Calculated properties

compound; symmetry; system; theory; remark; result; observed
Ni2Pd3La; P6/mmm; -; MACE-MPA-0 (machine-learned potential); -; volume 17 Å³ per atom; -
UPt2Sn; P63/mmc; -; r2SCAN; -; net moment 0.5 μB per atom; -
C2H6Cd; P21/c; -; MS2; -; calculated smallest direct gap 4.004 eV; -
SnTlCsF6; P312; -; PBEsol; -; volume 23 Å³ per atom; -
LiNbO3-type MgTiO3; R3c; -; rigid-ion Morse (force field); without LO-TO splitting; top optical phonon 822 cm⁻¹; MgTiO3 (R-3): highest zone-centre phonon = 714 cm⁻¹ (powder, 293 K, Raman spectroscopy)
Au2CuSnTe4; I-42m; -; r2SCAN+SOC; -; density of states within about 0.2 eV of the Fermi level 0.427 states/eV per atom; -
MgSe; R-3m; -; vdW-DF-cx; -; calculated band gap 2.4 eV; MgSe (zincblende, F-43m): band gap = 4.0 eV
GaCuDy2; P4/mmm; uniaxial [001] strain of -2.25%; LDA+U; not the ground state; net moment 2.3 μB per atom; -
Si2Te3; P-31m; +0.75% shear strain between [1-100] and [11-20]; r2SCAN+rVV10; -; "density of states within about 0.2 eV of the Fermi level 0.352 states/eV per atom; energy relative to the unstrained cell 0.138 meV/atom; shear stress 0.204 GPa"; -
SrHOCl; P63mc; (11-20) in-plane biaxial strain of +0.75%; MS-PBEl; -; volume 20 Å³ per atom; -
Ge3Sn8C; P3m1; +3% biaxial strain in the (0001) plane, other dimensions held; MS2; -; calculated band gap 0.0 eV; -
Sr3Ta2TiO9; P-3m1; -; revTPSS; -; density of states within about 0.4 eV of the Fermi level 0.228 states/eV per atom; -
SnU; P4/mmm; -; optB86b-vdW; -; "density of states within about 0.2 eV of the Fermi level 2.415 states/eV per atom; mean Fermi velocity 1.774 10⁵ m/s; spin polarisation near the Fermi level 58.58 %; largest spin moment on one atom 2.315 μB"; -
ordered Mg0.25Cd0.25Hg0.5Te; P3m1; -; HSE06; -; mean electron mass 0.06 electron masses; -
LaAlTeSe; Pm; -2.25% uniaxial strain along [010], other dimensions held; HSE06; -; "mean distance to the nearest neighbour 2.713 Å; shortest distance from Se to its first shell of neighbours 2.465 Å; longest distance from Se to its first shell of neighbours 2.566 Å"; -
ordered ScRh2Ga0.5Al0.5; P4/mmm; -; vdW-DF3-opt1; -; energy of formation -1.1 eV per atom; -